First-principles data

crystal & space group & system & theory & average volume per atom [Å3/atom] & lab value \\
\hline
Br$_{2}$CuLi & P-4m2 & under biaxial strain of +0.75% in the (001) plane & PBE+D3(BJ) & 21.9 & - \\
LaScBr4Cl2 & Pm & +1.5% uniaxial strain along [001] & PET-OMat-S+D3(BJ) (machine-learned potential) & 28.8 & - \\
Ru & Fm-3m & - & DFT-PBE & 13.8 & Ru (P63/mmc): volume 13.55 Å³/atom (diffraction) \\
Ga2AlP3 & R3 & - & DFT-PBE & 20.9 & - \\